First-principles data

Calculations on Mg4CdO5 (space group I4/m) with HSE06+BSE yield a RI at 589 nm (incl. excitons) of 1.910. With r2SCAN+rVV10, we obtain for monoclinic TiSnO3 (space group P21/m) (in the unit cell of PbTiO3) a theoretical electronic band gap of 2.34 eV. Experiment gives unstrained TiSnO3 (R-3) a band gap of 1.82 eV (powder, diffuse reflectance). With vdW-DF2, we obtain for WSi2C3 (space group Imm2) a V/N of 12.1 Å³ per atom. Calculations on orthorhombic In3Nb2HfTi6 (space group Cmmm) ((001) plane strained biaxially by -2.4%) with DFT-LDA yield a density of states within about 0.4 eV of the Fermi energy of 1.173 states/eV per atom. With DFT-LDA, we obtain for MgCd4S5 (space group R3m) a theoretical electronic band gap of 1.41 eV. With DFT (PBEsol), we obtain for orthorhombic Pt5Os (space group Cmmm) (remark: without LO-TO splitting) an ω_max(Γ) of 193 1/cm. Calculations on orthorhombic SnCu3Rh6Si2 (space group Immm) with r2SCAN meta-GGA yield a density of states within about 0.4 eV of the Fermi energy of 0.440 states/eV per atom, a highest Γ-point phonon frequency of the simulation cell of 287.5 1/cm and an enthalpy of mixing ΔH_mix from the Fm-3m end members Rh2CuSi and Rh2CuSn of 10.88 meV per atom. Calculations on cubic PdK2H6 (space group Fm-3m) with DFT-LDA (remark: without LO-TO splitting) yield an ω_max(Γ) of 1977 1/cm. With PET-MAD-S 1.6 (machine-learned potential), we obtain for CuAg2Sn (space group I4/mmm) a C11 of 98.32 GPa, a C12 of 109.9 GPa, a C13 of 65.29 GPa, a C33 of 118.8 GPa and a C44 of 13.38 GPa. Calculations on tetragonal InPtRh2 (space group P4/mmm) with HSE06 hybrid DFT yield an E_form of -0.38 eV per atom. With DFT (PBEsol), we obtain for tetragonal AuPtCa2N (space group P4/mmm) a C33 of 324.0 GPa, a C44 of 34.00 GPa, an isotropically averaged Drude plasma energy of 4.377 eV, an in-plane Drude plasma frequency of 3.491 eV, an intraband plasma frequency ωp (E ∥ c) of 5.752 eV and a direction-averaged ρλ of 16.09 10⁻¹⁶ Ω m². Calculations on tetragonal NiPtZnTa (space group I-4m2) with r2SCAN meta-GGA yield an E_form of -0.37 eV per atom. With DFT-LDA, we obtain for trigonal Ca2MgF6 (space group P-31m) a theoretical electronic band gap of 6.53 eV. Calculations on LaYTe2N6 (space group Amm2) with PET-OMAD-S (machine-learned potential) yield a V/N of 15.4 Å³ per atom. Calculations on rhombohedral Au8SF6 (space group R-3) with DFT (PBEsol) yield a frequency of the lowest Γ-point optical mode (negative values denote imaginary frequencies) of 13.89 1/cm. With DFT-LDA, we obtain for tetragonal Ti2PbSnO6 (space group I4mm) (remark: doubtful: it relaxed to a cell whose proportions differ from the given one's by over 8%) a harmonic average of the effective mass of holes over crystal directions of 0.498 m_e and an enthalpy of mixing ΔH_mix from the P4mm end members PbTiO3 and SnTiO3 of 0.660 meV per atom. Calculations on monoclinic Zn3MgS2Se2 (space group Pm) with HISS yield a V/N of 21.9 Å³ per atom. Calculations on hexagonal Rh3Ru (space group P-6m2) with DFT (PBEsol) yield a θD from the mean sound velocity of 453.1 K. As measured, Rh0.75Ru0.25 (alloy, Fm-3m) has a Debye temperature of 396.9 K (calorimetric, from 1.4 to 4.2 K data, low-temperature specific heat). With r2SCAN meta-GGA, we obtain for V2W2C3 (space group Imm2) an E_form of -0.28 eV per atom. Calculations on monoclinic Ga5NSb4 (space group Cm) with r2SCAN+SOC (remark: doubtful: it includes the strain energy of another functional's geometry) yield an E_form of -0.10 eV per atom. Calculations on rhombohedral lutetium(III) sulfide (Lu2S3) (space group R-3) with MS-B86bl yield a V/N of 24.9 Å³ per atom. With DFT (PBEsol), we obtain for orthorhombic CdBeSeTe (space group Pmm2) (uniaxially strained by +0.5% along [001]) (remark: doubtful) a direction-averaged optical dielectric constant of 7.950 and a long-wavelength index of refraction (isotropic average) of 2.820. Calculations on WSi3C4 (space group Amm2) with DFT (PBEsol) yield a V/N of 11.1 Å³ per atom. Calculations on rock-salt indium(III) phosphide (space group Fm-3m) (uniaxially strained by -2.25% along [111]) with GFN1-xTB (tight binding) yield a frequency of the lowest Γ-point optical mode (negative values denote imaginary frequencies) of 236.7 1/cm.